Q: What does MACE-MPA-0 (machine-learned potential) give for BaGeF6 (R-3m)?
A: The mean atomic volume is 15 Å3/atom.
As measured, BaGeF6 (R-3m) has a volume of 13.63 Å³/atom (diffraction).